First-principles data

* Ni [Fm-3m]: SCAN mean atomic volume 10.4 Å3/atom [experiment: volume = 10.94 Å³/atom (293 K, diffraction)]
* zinc blende ZnS [F-43m]: Stillinger-Weber (force field) mean atomic volume 19.7 Å3/atom [experiment: volume = 19.84 Å³/atom (diffraction)]